As measured, unstrained O2Si (C2/c) has a volume of 17.22 Å³/atom (diffraction). Tersoff (force field) predicts that O$_{2}$Si (space group C2/c) (+0.8% (010) biaxial strain) has a volume per atom of 16 Å³/atom.

DFT-PBEsol gives Ag$_{4}$Cu$_{3}$Sn$_{3}$ (space group Amm2) (P = 10 GPa) a volume per atom of 16 Å³/atom.

DFT-r2SCAN predicts that ordered ThPSe$_{0.5}$S$_{0.5}$ (space group P2$_{1}$/m) (P = 3 GPa) has a volume per atom of 22 Å³/atom.

PET-OMat-S (machine-learned potential) predicts that Al$_{2}$GaP$_{3}$ (space group Imm2) has a volume per atom of 21 Å³/atom.

PBE+U predicts that Cu$_{3}$F$_{12}$LiMn$_{2}$ (space group Cmmm) has a volume per atom of 12 Å³/atom.

DFT-PBEsol predicts that ordered Mg$_{0.4}$Zn$_{0.6}$O (space group R3m) (P = 3 GPa) has a volume per atom of 12 Å³/atom.

DFT-PBE predicts that SnSi3C2Ge2 (space group Cm) (-1% biaxial strain in the (001) plane) has a volume per atom of 17 Å³/atom.

DFT-r2SCAN predicts that ordered Sn$_{0.625}$Si$_{0.375}$ (space group P-43m) has a volume per atom of 29 Å³/atom.

DFT-PBEsol gives HV$_{2}$ (space group I4$_{1}$/amd) (-2% (001) biaxial strain) a volume per atom of 9 Å³/atom.

PET-MAD-S 1.6 (machine-learned potential) gives ordered Hf$_{0.25}$Zr$_{0.5}$Ti$_{0.25}$O$_{2}$ (space group Cmmm) (-1% (001) biaxial strain) a volume per atom of 12 Å³/atom.

PET-OMAD-S (machine-learned potential) predicts that Hf$_{5}$N$_{8}$Si (space group F-43m) has a volume per atom of 12 Å³/atom.

Tersoff (force field) predicts that ordered Si$_{0.5}$Ge$_{0.5}$ (space group P-6m2) (P = 1.5 GPa) has a volume per atom of 21 Å³/atom.